Computed values

compound  space group  case  experiment  functional  remark  result
GaSn2Sb  I-42d  -  -  MACE-MPA-0 (machine-learned potential)  -  wavenumber of the lowest-lying optical phonon at the Brillouin zone centre (negative if imaginary) 41.34 1/cm
SrNiAl2  Cmcm  substitutional Si on the Al site (Si_Al), 1-in-16 replacement  -  rev-vdW-DF2  -  density of states within about 0.4 eV of the Fermi energy 0.501 states/eV per atom
ScBi2Se3SCl  Cm  -  -  DFT-HSE06  -  calculated band gap 1.99 eV
hexagonal K3Bi (0001)  P63/mmc  10.9 Å thick film  -  HISS+SOC  -  calculated minimum direct band gap 0.332 eV
layered LiRhO2 (11-20)  -  6.1 Å thick film  -  vdW-DF2  doubtful: it includes the strain energy of another functional's geometry  surface formation energy 1.90 J/m2
B11 TiAg  P4/nmm  substitutional Co on the Ag site (Co_Ag), 1-in-16 replacement  -  DFT-HSE06  -  density of states within about 0.4 eV of the Fermi energy 0.344 states/eV per atom
IrSnSe4  C2/m  sheet, 2 layers  -  DFT (LDA)  -  density of states within about 0.2 eV of the Fermi energy 0.630 states/eV per atom
YScN2  R3m  substitutional O on the N site (O_N) (site 8 of 8), 1-in-24 replacement  -  r2SCAN+D3(BJ)-ATM  -  calculated widest DOS gap near the Fermi level EF 0.469 eV; calculated E_LUMO − E_HOMO 0.000 eV
Li2CO3  P63/mmc  -  Li2CO3 (C2/c): formation enthalpy = -1200 kJ/mol, or -2.1 eV/atom (thermochemical compilation)  SevenNet-l3i5+D3(BJ) (machine-learned potential)  -  heat of formation -1.82 eV/atom
CdZn7SeTe7  P1  neutral Te antisite on the Zn site (Te_Zn) (site 6 of 7), simulation box of 32 atoms  -  DFT-r2SCAN  -  mean outward relaxation of the nearest neighbours around the defect 0.280 angstrom; maximum host-atom displacement 0.549 angstrom
SrAg8Ga4  P-1  substitutional Cu on the Ag site (Cu_Ag) (10-fold site), 1-in-16 replacement  -  r2SCAN+D4  -  density of states within about 0.4 eV of the Fermi energy 0.287 states/eV per atom
GeO2  Pna21  -  GeO2 (amorphous): formation enthalpy = -128.4 kcal/mol, or -1.856 eV/atom (298 K)  r2SCAN+rVV10  -  heat of formation -1.77 eV/atom
TiCrIr6  P4/mmm  substitutional Ru on the Ir site (Ru_Ir) (site 2 of 2), 1-in-24 replacement  -  DFT-PBEsol  -  density of states within about 0.4 eV of the Fermi energy 0.755 states/eV per atom; electron spin polarization in an energy window around EF 9.04 %
Ti2Sn2SSe7  P1  neutral Sn vacancy (next to 6 Se), 36-atom cell, from the pure elements  -  HSE06+D3(BJ)  doubtful: it includes the strain energy of another functional's geometry  defect formation enthalpy ΔHf 2.60 eV
LaPdHg (10-10)  P-62m  6.7 Å thick film  -  rev-vdW-DF2  doubtful: it includes the strain energy of another functional's geometry  surface formation energy 1.23 J/m2
W6Mo  Fmmm  Ta substituting for Mo, 14.3% Ta  -  DFT-r2SCAN  -  a 3.170 angstrom; length of lattice vector b 4.479 angstrom; lattice constant c 31.37 angstrom; average distance from the dopant site to its 8 nearest neighbors 2.761 angstrom; per-atom volume change ΔV/V0 0.196 %
Pd8Cu3 (100)  C2/m  8.3 Å thick film  -  OFR2  doubtful: it includes the strain energy of another functional's geometry  surface formation energy 1.92 J/m2
Zr4CuAs  P4/mcc  -  -  DFT-r2SCAN  -  density of states within about 0.4 eV of the Fermi energy 0.837 states/eV per atom
Ba5Se4Te  Immm  -  -  DFT-PBEsol  doubtful  me* 0.40 m₀
Zr3Mn2Au  P4/mmm  -  -  SevenNet-l3i5 (machine-learned potential)  -  heat of formation -0.23 eV/atom
SiSSe  P21/c  isolated sheet, 1 monolayer  -  HSE06+D3  -  calculated band gap 4.00 eV
CdHg3Te4  P-4m2  Ga substituting for Hg (site 2 of 2), 1 in 12  -  DFT-r2SCAN  -  ΔE_sub 0.14 eV
ZrIrAs  P-6m2  (11-20) surface, 10.8 Å film  -  PET-MAD-S 1.6 (machine-learned potential)  -  surface formation energy 1.61 J/m2
Ca3Ni2Sn4  C2/m  -  -  DFT (LDA)  doubtful: it includes the strain energy of another functional's geometry  heat of formation -0.58 eV/atom